Simulation summary

compound  space group  case  functional  remark  volume [Å^3/atom]  measured
Ga5N2As3  I-4m2  -  optB88-vdW  -  18  -
Ca2MoO5  C2  at 6 GPa  HSE06  -  14  -
La2SbTe  R-3m  -  r²SCAN+SOC  -  35  -
Zr3Zn  Pm-3m  -  r2SCAN  -  20  -
Y2AlGaO4S2  I4mm  -  MACE-MPA-0+D3(BJ) (machine-learned potential)  -  15  -
ScAuGe  F-43m  -  MACE-MPA-0 (machine-learned potential)  -  21  ScAuGe (P63mc): volume = 18.34 Å³/atom (diffraction)
Sn4Ge2Si3C3  Cm  -  optPBE-vdW  -  20  -
chalcopyrite ZnGeAs2  I-42d  -  r2SCAN  -  23  volume = 22.40 Å³/atom (diffraction)
Zr3P4  I-43d  -  HSE06  -  17  -
TbRu2B2  I4/mmm  -  r2SCAN  -  15  -
full-Heusler VRu2Si  -  P = 7.5 GPa  PET-OMat-S (machine-learned potential)  not the ground state  13  -
HfTiAl6  P-6m2  -  MS1  -  16  -